We ran HSE06 hybrid DFT on Sr2CdSb2 in Cmc21 (on the lattice of Ba2CdSb2) and found that its calculated band gap is 1.0 eV.
When Nb2PtLi3 in Pmm2, No. 25 is calculated with HSE06 hybrid DFT, the calculated band gap is 0.0 eV.
When A15 Ta3Au in Pm-3n (-3% biaxial strain in the (111) plane) is calculated with HSE06 hybrid DFT, the calculated band gap is 0.0 eV. Experiment gives unstrained Ta3Au (A15, Pm-3n) a band gap of 0 eV (a metal, no gap).
We ran PBEsol+DMFT on Cu6Fe2GeS8 in P-4m2, No. 115 (remark: not the ground state) and found that its calculated band gap is 0.0 eV.
When RuCuZn2 in P4/mmm, No. 123 is calculated with PBEsol+DMFT, the calculated band gap is 0.0 eV.
When N (elemental nitrogen) in C2/c, No. 15 (at 2 GPa) is calculated with HSE06+D3, the calculated band gap is 9.1 eV. Measurements on N2 (Pa-3) find an optical gap of 8.5 eV (film, 6 K, VUV absorption).
We ran DFT (PBEsol) on Ni2Se3 in R-3, No. 148 (-0.5% biaxial strain in the (0001) plane) and found that its calculated band gap is 0.0 eV.
When C40 vanadium disilicide in P6222, No. 180 (-1% uniaxial strain along [0001]) is calculated with r2SCAN meta-GGA, the calculated band gap is 0.0 eV. When unstrained VSi2 (P6222) is measured, the band gap is 0 eV (a metal, no gap).
When BaIrGeO6 in P312 is calculated with revTPSS, the calculated band gap is 0.0 eV.
When ZrNbAl6 in Amm2, No. 38 (on the lattice of ZrNbZn6) is calculated with DFT (PBEsol), the calculated band gap is 0.0 eV.
When AcCd2BiO6 in R3, No. 146 (-3.6% biaxial strain in the (0001) plane, other dimensions held) is calculated with HSEsol, the calculated band gap is 2.4 eV.
We ran evGW@r2SCAN on SrCuSeF in P4/nmm, No. 129 (on the lattice of SrCuSF) and found that its calculated band gap is 3.3 eV. Experiment gives SrCuSeF (P4/nmm) an optical gap of 2.8 eV (at an unstated temperature, by optical transmission, on a film).
We ran MS-B86bl on Pb2CdSnTe4 in Imm2, No. 44 and found that its calculated band gap is 0.0 eV.
We ran DFT (PBEsol) on Cs2RbTl3I6 in C2/m and found that its calculated band gap is 2.9 eV.
When Mg3TeSe2 in Immm, No. 71 (-2% biaxial strain in the (010) plane) is calculated with HSE06 hybrid DFT, the calculated band gap is 1.5 eV.
We ran rev-vdW-DF2 on InGaAl4Se6 in Cm, No. 8 (+1.12% shear strain between [010] and [001]) and found that its calculated band gap is 1.4 eV.
When Ag2SiS3 in P21/c, No. 14 (+1% uniaxial strain along [010]) is calculated with ωB97X, the calculated band gap is 7.3 eV.
We ran DFT-LDA on BaVNiP2 in I-4m2, No. 119 and found that its calculated band gap is 0.0 eV.
We ran DFT (PBEsol) on Hf3Zr6Ti3Fe2Se4 in P31m, No. 157 (at 3 GPa) and found that its calculated band gap is 0.0 eV.
When Ti3Mo5 in Im-3m, No. 229 (on the lattice of V3Mo5) is calculated with HSE06 hybrid DFT, the calculated band gap is 0.0 eV.
When ScNi3Ga2 in P63/mmc (-1% uniaxial strain along [0001]) is calculated with HSE06 hybrid DFT, the calculated band gap is 0.0 eV.
When Zr5As4 in P63/mcm (on the lattice of Zr5Sb4) is calculated with r2SCAN meta-GGA, the calculated band gap is 0.0 eV.
We ran PBEsol+DMFT on MgCoIrSn in F-43m (on the lattice of MgRuIrSn) and found that its calculated band gap is 0.0 eV.
When MoCo in R-3m is calculated with r2SCAN meta-GGA (remark: not the ground state), the calculated band gap is 0.0 eV.